Simulation summary

MoAg (P21/m, #11) by PET-OMat-S (machine-learned potential) => B_0 144 GPa
InGa3SeS3 (P3m1, #156) by PBE+D3(BJ) => B_0 32 GPa
CuCoAl2 (P4/mmm, #123) by PET-OMat-S (machine-learned potential) => B_0 140 GPa
SrCa (Pmma, #51) by PBEsol => B_0 15 GPa
Hf3Si3N8 (C2, #5) by MACE-MPA-0 (machine-learned potential) => B_0 167 GPa
ScGaN2 (P4/mmm, #123) by PBEsol => B_0 208 GPa
TaN (P63/mmc, #194) by LDA => B_0 372 GPa [experiment: TaN (P-6m2): bulk modulus = 351 GPa (powder, in situ high-pressure X-ray diffraction)]
hexagonal diamond Sn (P63/mmc, #194) by PBEsol => B_0 43 GPa [experiment: Sn (tetragonal, I41/amd): bulk modulus = 57 GPa (isothermal)]
rock-salt ScP (Fm-3m) by MACE-MPA-0 (machine-learned potential) => B_0 102 GPa
LaIn2Sn (P4/mmm), on the lattice of LaSnPb2 by PET-MAD-S 1.6 (machine-learned potential) => B_0 32 GPa
Au by PBE+rVV10L => B_0 153 GPa [experiment: bulk modulus = 167 GPa]
WRu2Al (Fm-3m, #225) by MACE-MPA-0 (machine-learned potential) => B_0 300 GPa